Calculated properties

r²SCAN predicts that YSc3AlN5 (space group #44) has a strong-absorption onset (α = 10 μm⁻¹) of 2.022 eV, an optical reflectance for 589 nm light of 30.02 %, a real part of the complex refractive index at 589 nm of 3.324, an optical extinction coefficient at a wavelength of 589 nm of 0.550, a real part of the complex refractive index at 193 nm of 2.489 and an optical extinction coefficient at a wavelength of 193 nm of 1.373.
SevenNet-0 (machine-learned potential) gives LiRhCo2C (space group #123) a lowest q = 0 optical phonon frequency ν_opt (minus sign if imaginary) of -146.2 1/cm.
LDA predicts that AsTe (space group #225) has a theoretical Eg of 0.00 eV.
PBEsol+SOC predicts that Au7Co (space group Fm-3m) (on the lattice of Ir7Co) has a magnetic moment of 0.14 Bohr magnetons per atom.
GGA-PBEsol gives FeCo3Pt3 (space group R3m) a calculated density of 15.10 g/cc, a mean nearest-neighbour (NN) spacing of 2.561 angstrom, a lattice parameter a of 2.660 angstrom, a unit-cell parameter c of 44.06 angstrom and a Pt-site bond length averaged over the 12 nearest neighbours of 2.646 angstrom.
r²SCAN gives In4AlP3Sb2 (space group #44) an enthalpy of formation of -0.30 eV per atom.
HSE gives CdPb3S3Se (space group #160) a theoretical Eg of 1.08 eV.
r²SCAN+D3(BJ) predicts that C4H6 (space group #12) (remark: doubtful) has a V/N of 8.7 A^3/atom.
r²SCAN gives In4GaN5 (space group I-4) (+2.4% biaxial strain in the (001) plane, other dimensions held) a strain energy Es of 16.03 meV/atom and a direction-averaged in-plane stress σip (positive for tension) of 6.905 GPa.
OFR2 predicts that HfTe (space group P63/mmc) (remark: doubtful) has a mean Fermi velocity ⟨vF⟩ of 3.703 10⁵ m/s.
r²SCAN predicts that Pb2Cd2SnSe5 (space group P-1) has a lattice parameter a of 7.310 angstrom, a length of lattice vector b of 8.392 angstrom, a unit-cell parameter c of 9.451 angstrom, a calculated density of 7.239 g/cc, a mean nearest-neighbour (NN) spacing of 2.888 angstrom and a smallest first-neighbour distance of tin of 2.904 angstrom.
rVV10 predicts that NiPtO4 (space group P-3m1) (-3% uniaxial strain along [0001]) has a theoretical Eg of 0.20 eV.
LDA predicts that manganese aluminum (space group #221) (up-up-down-down spin configuration) has a theoretical Eg of 0.00 eV.
GGA-PBEsol gives HMnOBr (space group #36) an enthalpy of formation of -1.06 eV per atom.
SevenNet-0 (machine-learned potential) predicts that MnTe2 (space group C2/m) (remark: doubtful: it includes the strain energy of another functional's geometry) has an enthalpy of formation of -0.08 eV per atom. Measurements on MnTe2 (Pa-3) find a formation enthalpy of -124.7 kJ/mol, or -0.4308 eV/atom (powder, 298 K, EMF with liquid electrolyte).
GGA-PBEsol predicts that TiVO3 (space group Pm-3m) (remark: not the ground state) has an enthalpy of formation of -1.97 eV per atom.
MGGAC gives Li3LaAs2 (space group #164) an electron effective mass of 0.37 m0.
GGA-PBEsol predicts that calcium iodide (space group #62) has an electron effective mass of 0.74 m0.
HSE gives ordered Hg0.6Zn0.4S (space group #119) (uniaxially strained by +0.5% along [001]) a strain averaged over the two transverse directions of -0.199 %.
HSE06+BSE gives CsTaCl6 (space group F-43m) a lowest direct exciton binding energy of 2.587 eV and a lowest dipole-allowed exciton energy of 2.285 eV.
PET-OMat-S+D3(BJ) (machine-learned potential) predicts that C4H10S (space group P1) (remark: doubtful: it relaxed to a cell whose proportions differ from the given one's by over 8%) has an enthalpy of formation of -0.22 eV per atom.
r²SCAN predicts that Sc3Ti3FeBiSb (space group #190) has a calculated density of 5.969 g/cc, a mean nearest-neighbour (NN) spacing of 2.742 angstrom, a lattice parameter a of 7.352 angstrom and a unit-cell parameter c of 7.905 angstrom.
HSE predicts that Cs2CdSnTeSe3 (space group Cmc21) has a V/N of 36.3 A^3/atom.
r²SCAN+rVV10 predicts that C8H32B6CrO2 (space group #14) (at 6 gigapascals) (remark: not the ground state; doubtful: the run may have ended in a false, metastable or unconverged electronic or spin state) has an electron effective mass of 8.86 m0.